DFT results

Task: estimate the PET-OMAD-S (machine-learned potential) result for Rb (space group Im-3m) (+1% uniaxial strain along [001]).
Answer: volume 84.5 Å³/atom
Measurements on unstrained Rb (Im-3m) find a volume of 88.37 Å³/atom (77 K, diffraction).

Task: estimate the PBE result for yttrium manganese carbide (Y2MnC4) (space group Ibam).
Answer: volume 13.1 Å³/atom